orthorhombic calcium zirconate was studied in r2SCAN0, where its cell length a equals 5.742 Å, its b-axis lattice constant equals 7.978 Å and its length of lattice vector c equals 5.559 Å. In experiments on it, a = 5.761, b = 8.021, c = 5.594 Å (on the paper's own axes). 1T-titanium ditelluride (P-3m1) was studied in vdW-DF2, where its cell length a equals 3.969 Å and its length of lattice vector c equals 6.935 Å. In experiments on it, a = 3.763 Å (CdI2 type).